Simulation summary

BaAg6P2 in P4/mmm, neutral P vacancy, 36-atom cell | PBEsol | density of states within about 0.4 eV of the Fermi energy 0.284 states/eV per atom
Ca3Cu4Ga4 in I-42m, In substituting for Ga, 1 in 12 | r2SCAN | density of states within about 0.4 eV of the Fermi energy 0.436 states/eV per atom
SnAuAg in F-43m, V<sub>Au</sub><sup>×</sup> center, supercell of 24 atoms | PBEsol | density of states within about 0.4 eV of the Fermi energy 0.387 states/eV per atom
Cu<sub>3</sub>V<sub>2</sub>O<sub>8</sub> (copper(II) orthovanadate) in P-1, Ge<sub>V</sub> center, 1 out of 4 | PBEsol (remark: doubtful: two programs disagree under PBEsol) | density of states within about 0.4 eV of the Fermi energy 0.318 states/eV per atom | total spin magnetic moment of the cell 2.953 μB
Mo<sub>10</sub>Ta in C2/m | HSE06 | density of states within about 0.4 eV of the Fermi energy 0.428 states/eV per atom
Zr2FeNi9 in P4/mmm, neutral Ni vacancy (site 1 of 4), 48-atom cell | r2SCAN+rVV10 | density of states within about 0.4 eV of the Fermi energy 0.389 states/eV per atom | spin polarization near the Fermi level -41.12 % | total spin magnetic moment of the cell 20.55 μB | maximum spin magnetic moment on a single atom 3.348 μB
CrB-type molybdenum monoboride | MS0 | density of states within about 0.4 eV of the Fermi energy 0.404 states/eV per atom
Ga<sub>5</sub>Mg in R32, V<sub>Mg</sub><sup>×</sup> center, supercell of 24 atoms | PBEsol | density of states within about 0.4 eV of the Fermi energy 0.377 states/eV per atom
γ-TiAl in P4/mmm, Fe substituting for Al, 1 in 16 | r2SCAN | density of states within about 0.4 eV of the Fermi energy 0.797 states/eV per atom
InRh<sub>4</sub>NbMg<sub>2</sub> in P4/mmm, Ni<sub>Rh</sub> center, 1 out of 16 | r2SCAN | density of states within about 0.4 eV of the Fermi energy 0.369 states/eV per atom
PdTa in P4/nmm | r2SCAN+rVV10 | density of states within about 0.4 eV of the Fermi energy 0.555 states/eV per atom
MoW<sub>2</sub>NbB<sub>4</sub> in Amm2, Ga<sub>B</sub> center (site 1 of 3), 1 out of 12 | rMGGAC | density of states within about 0.4 eV of the Fermi energy 0.378 states/eV per atom
GaInSb<sub>2</sub> in C222, Si<sub>In</sub> center, 1 out of 8 | PBEsol | density of states within about 0.4 eV of the Fermi energy 0.419 states/eV per atom
Al<sub>2</sub>Cu<sub>2</sub>Pd<sub>2</sub>TiHf in P-4m2 | HSE06 | density of states within about 0.4 eV of the Fermi energy 0.314 states/eV per atom
Ag<sub>8</sub>Rh in I4/mmm, V<sub>Ag</sub><sup>×</sup> center (next to 10 Ag and 2 Rh), supercell of 27 atoms | r2SCAN+D3(BJ)-ATM | density of states within about 0.4 eV of the Fermi energy 0.459 states/eV per atom
HfPd12In3 in P4/mmm | r2SCAN | density of states within about 0.4 eV of the Fermi energy 0.596 states/eV per atom
Heusler GaMnCo<sub>2</sub> in Fm-3m, Mo<sub>Mn</sub> center, 1 out of 8 | PBEsol | density of states within about 0.4 eV of the Fermi energy 0.589 states/eV per atom | spin polarization near the Fermi level 62.77 % | total spin magnetic moment of the cell 31.26 μB | maximum spin magnetic moment on a single atom 2.759 μB
Sn<sub>3</sub>Ge<sub>5</sub> in Cm, V<sub>Ge</sub><sup>×</sup> center (site 2 of 5), supercell of 32 atoms | HSE06 | density of states within about 0.4 eV of the Fermi energy 0.140 states/eV per atom
Al<sub>2</sub>AgCo<sub>2</sub> in R3m, Co<sub>Ag</sub><sup>×</sup> center, supercell of 35 atoms | r2SCAN+rVV10 | density of states within about 0.4 eV of the Fermi energy 0.516 states/eV per atom | spin polarization near the Fermi level -34.93 % | total spin magnetic moment of the cell 22.58 μB | maximum spin magnetic moment on a single atom 1.887 μB
Ga<sub>5</sub>Mn<sub>2</sub> in P4/mbm | HISS | density of states within about 0.4 eV of the Fermi energy 0.300 states/eV per atom | spin polarization near the Fermi level -8.03 % | maximum spin magnetic moment on a single atom 3.969 μB; vs measured: ordered moment = 1.777 μB (for Mn, neutron diffraction)
Zr<sub>5</sub>Ge<sub>4</sub> in P6<sub>3</sub>/mcm, Sc<sub>Zr</sub> center (8-fold site), 1 out of 20 | PBEsol | density of states within about 0.4 eV of the Fermi energy 0.572 states/eV per atom
ZnNi<sub>2</sub>Y<sub>3</sub> in P4/mmm, V<sub>Y</sub><sup>×</sup> center (next to 8 Ni and 6 Y), supercell of 24 atoms | PBEsol | density of states within about 0.4 eV of the Fermi energy 0.702 states/eV per atom
SnO (tin monoxide), N<sub>O</sub> center in a sheet, 25% N doping | LDA (VWN) | density of states within about 0.4 eV of the Fermi energy 0.439 states/eV per atom
Al<sub>8</sub>Ir<sub>2</sub>V in Immm, Ge<sub>Al</sub> center (next to 7 Al, 3 Ir and 1 V), 1 out of 32 | PBEsol | density of states within about 0.4 eV of the Fermi energy 0.246 states/eV per atom
Ti<sub>4</sub>As<sub>3</sub> in I-43d, As<sub>Ti</sub><sup>×</sup> center, supercell of 28 atoms | r2SCAN | density of states within about 0.4 eV of the Fermi energy 0.682 states/eV per atom
Ta7Mo in P-1, neutral C interstitial, 32-atom cell | r2SCAN+SOC | density of states within about 0.4 eV of the Fermi energy 1.017 states/eV per atom
Cu<sub>6</sub>NiPt<sub>5</sub> in Immm, V<sub>Cu</sub><sup>×</sup> center (next to 4 Cu, 1 Ni and 7 Pt), supercell of 36 atoms | PBEsol | density of states within about 0.4 eV of the Fermi energy 1.257 states/eV per atom | spin polarization near the Fermi level -4.07 % | total spin magnetic moment of the cell 0.664 μB | maximum spin magnetic moment on a single atom 0.175 μB
Pt<sub>3</sub>Ta<sub>2</sub>S<sub>2</sub>Se<sub>8</sub> in P-1, Sb<sub>Ta</sub> center, 1 out of 4 | HSE06+D3(BJ) | density of states within about 0.4 eV of the Fermi energy 0.104 states/eV per atom
MnVNbSe<sub>4</sub> in P1, Cl<sub>Se</sub> center (next to 1 Mn, 1 Nb and 2 V), 1 out of 16 | PBEsol | density of states within about 0.4 eV of the Fermi energy 0.525 states/eV per atom | spin polarization near the Fermi level -0.41 % | total spin magnetic moment of the cell 0.263 μB | maximum spin magnetic moment on a single atom 3.709 μB
Cu<sub>3</sub>YO<sub>4</sub> in Pm-3n | LDA+U | density of states within about 0.4 eV of the Fermi energy 0.368 states/eV per atom
Al<sub>4</sub>In<sub>3</sub>P<sub>4</sub>Sb<sub>3</sub> in R3m, V<sub>Al</sub><sup>×</sup> center (site 2 of 4), supercell of 42 atoms | HSE06 | density of states within about 0.4 eV of the Fermi energy 0.138 states/eV per atom
VCrFeSi in F-43m, neutral Si-on-Cr antisite, 32-atom cell | MS-B86bl | density of states within about 0.4 eV of the Fermi energy 0.602 states/eV per atom | spin polarization near the Fermi level -52.65 % | maximum spin magnetic moment on a single atom 0.642 μB